First-principles data

At the r2SCAN level, RbLu2F7 in P63/m shows a mean atomic volume of 16.5 Å³/atom.

According to r2SCAN+rVV10, TaWC2 in P63/mmc has a mass per unit volume of 14.77 g/cc, a signed distance to the hull of all other phases (positive above) of 231 meV per atom, an atomization energy per atom of 8.27 eV per atom and a density of states at the Fermi energy of 0.32 per eV per atom.

In the lab, Ag3AsS3 (R3c) shows a volume of 20.98 Å³/atom (diffraction). At the r2SCAN+rVV10 level, proustite (silver thioarsenite) shows a mean atomic volume of 20.9 Å³/atom.

Experimentally, C8O4Se2 (Pnnm) has a volume of 15.39 Å³/atom (diffraction). According to r2SCAN+D4, C8O4Se2 in Pnnm has a mean atomic volume of 14.8 Å³/atom.

At the r2SCANh level, CuAlSi2N4 in I-4 shows a net magnetic moment μ of 0.00 μ_B/atom.

According to r2SCAN, Cs3AuSn4 in P-4m2 has a mean atomic volume of 44.8 Å³/atom.

According to r2SCAN+rVV10, ZnSiTe3 in C2/m has a heat of formation of -0.20 eV per atom.

At the PBE level, LaAu2Ge in Cmcm shows a net magnetic moment μ of 0.00 μ_B/atom.

According to PBE, Ta2Os in I4/mmm has a heat of formation of -0.28 eV per atom.

According to r2SCAN+rVV10, BeHCl in P21/c has a heat of formation of -0.88 eV per atom.

According to r2SCAN, CeNb3O9 in C2/m has a heat of formation of -3.12 eV per atom.

According to BEEF-vdW, PmMg15Sn8 in F-43m (compare: mixture) has a formation energy calculated with the BEEF-vdW functional of -0.161 eV per atom, a σ(ΔEf) over the BEEF-vdW ensemble of 0.142 eV per atom, an uncertainty in the energy above the competing-phase mixture of 10 meV per atom and a fraction of the ensemble in which it is lower in energy than the mixture of competing phases of 0.0 %.

At the r2SCAN level, Li5NiSb2 in P-6m2 (remark: the magnetic order is undecided) shows a max. atomic moment of 0.36 μB, a magnetic polarization J of 0.03 T, a magnitude of the spin polarisation of the Fermi-level density of states of 65 % and a lowest energy among non-FM spin configurations, referenced to FM of 0.0 meV per magnetic atom.

At the PBE level, spinel CdFe2O4 in Fd-3m shows a net magnetic moment μ of 0.00 μ_B/atom.

Experimentally, BeGeN2 (Pmc21) has a band gap of 4.9 eV (powder, diffuse reflectance). At the HSE06 level, BeGeN2 in I-42d shows a theoretical Eg (direct) of 4.53 eV, a mass per unit volume of 4.98 g/cc and a signed distance to the hull of all other phases (positive above) of 8 meV per atom.

According to r2SCAN+U+rVV10, LiAg2TiCl6 in C2/m has a theoretical Eg (direct) of 1.83 eV.

At the r2SCAN level, Sb6O13 in Cm (without spin polarization) shows a mass per unit volume of 5.56 g/cc and an atomization energy per atom of 4.18 eV per atom.

In the lab, Fe2O3 (α, R-3c) shows a formation enthalpy of -825.5 kJ/mol (298 K). According to r2SCAN, ferric oxide (Fe2O3) in C2/m has a heat of formation of -1.65 eV per atom.

According to r2SCANh, CsRbAgF6 in I-4m2 has a theoretical Eg (direct) of 1.67 eV and a mass per unit volume of 4.22 g/cc.

At the r2SCAN+D4 level, Hg4O2BrF in Pc shows a heat of formation of -0.66 eV per atom.

At the HSE06 level, MoSi2O5(AsO4) in Ccc2 shows a max. atomic moment of 0.39 μB and a magnetic polarization J of 0.00 T.

At the r2SCAN level, KHgPb in P63/mmc shows a net magnetic moment μ of 0.00 μ_B/atom.

At the PBE level, Sc3Ti2GeSi2 in Cmcm shows a mass per unit volume of 4.11 g/cc, an atomization energy per atom of 5.15 eV per atom and a density of states at the Fermi energy of 0.69 per eV per atom.

According to HSEsol, Rb2NaAs7 in R3 has a theoretical bandgap energy of 2.19 eV.

According to PBE force theorem, Monte Carlo, HfZrFe4 in F-43m (transition: Curie) has a Curie temperature TC from force-theorem exchange parameters of 875 K.

According to r2SCAN+rVV10, CsSnAsSe3 in R3m has a net magnetic moment μ of 0.00 μ_B/atom.

At the DD-r2SCANH with spin-orbit coupling level, RbSnF3 in R3m shows a theoretical bandgap energy of 5.93 eV.

According to a learned potential, on a structure that the potential relaxed and DFT didn't, TlPdSb2O8 in P-421m has a MLIP-relaxed volume (no DFT relaxation) of 12.06 Å³/atom, an energy of formation ΔEf from a machine-learned interatomic potential at the geometry optimized with that potential rather than DFT of -1.137 eV per atom and a MLP-predicted formation energy with respect to competing phases for a structure relaxed by the MLP only, without DFT of 67 meV per atom.

According to r2SCAN+rVV10, YCoGeH2 in P-6m2 has a net magnetic moment μ of 0.00 μ_B/atom.

According to r2SCAN, LiC2O2 in C2/m has a mean atomic volume of 11.0 Å³/atom.

At the HSE06 level, phosphorus oxynitride (PON) in I-4m2 shows a theoretical Eg (direct) of 6.64 eV.

According to r2SCAN, K2LaNpO6 in Fm-3m has a mass per unit volume of 5.39 g/cc, a signed distance to the hull of all other phases (positive above) of 27 meV per atom and an atomization energy per atom of 5.52 eV per atom.